Formula & Symmetry & System & Theory & Remark & Result & expt. \\
\hline
WFe & Cmmm & -3.6% biaxial strain in the (001) plane, other dimensions held & WC & - & density of states N(E) averaged over approximately E$_F$ ± 0.4 eV 0.801 states/eV per atom; largest single-site spin moment (m$_{max}$) 1.753 Bohr magnetons & - \\
ordered Al$_{0.5}$In$_{0.5}$N & P3m1, #156 & - & GGA-PBEsol & without LO-TO splitting & maximum zone-center phonon frequency (no LO-TO splitting) 707 cm-1 & - \\
Cu2S & Pn-3m & - & PET-MAD-S 1.6 (machine-learned potential) & without LO-TO splitting & maximum zone-center phonon frequency (no LO-TO splitting) 426 cm-1 & - \\
CSn & P6$_3$mc, #186 & - & GGA-PBE & - & ρ 6.614 g/cm³; mean NN distance 2.200 Å; lattice parameter along the a axis 3.593 Å; c 17.61 Å; ⟨d⟩ from the Sn site to its 4 NNs 2.201 Å & - \\
Ti & Im-3m, #229 & - & MS2 & - & density of states N(E) averaged over approximately E$_F$ ± 0.2 eV 2.233 states/eV per atom; mean Fermi speed 2.970 10⁵ m/s & - \\
AlN$_3$Sc$_2$ & P-3m1, #164 & - & GW (G0W0 from PBE) & - & calculated direct band gap 2.936 eV & - \\
Ag5AuSn2 & Amm2 & - & SevenNet-0 (machine-learned potential) & without LO-TO splitting & maximum zone-center phonon frequency (no LO-TO splitting) 138 cm-1 & - \\
ordered LiCl$_{0.5}$I$_{0.5}$ & Amm2, #38 & - & rev-vdW-DF2 & - & cell volume per atom 24.0 Å3/atom & - \\
AgS$_2$Sc & R3m, #160 & - & GGA-PBEsol & - & ΔH$_f$ -1.27 eV per atom & - \\
beta-Ge3N4 & P63/m & +3% biaxial strain in the (0001) plane & r²SCAN & without LO-TO splitting & maximum zone-center phonon frequency (no LO-TO splitting) 861 cm-1 & unstrained Ge3N4 (Fd-3m): highest zone-centre phonon 854 cm⁻¹ (polycrystal, Raman) \\
AsGa$_3$P$_2$ & P3m1, #156 & - & GFN1-xTB (tight binding) & without LO-TO splitting & maximum zone-center phonon frequency (no LO-TO splitting) 327 cm-1 & - \\
NbS2 & P-3m1 & - & DFT-LDA & - & elastic stiffness c13 16.37 GPa; elastic stiffness c33 70.79 GPa; elastic stiffness c44 27.72 GPa & - \\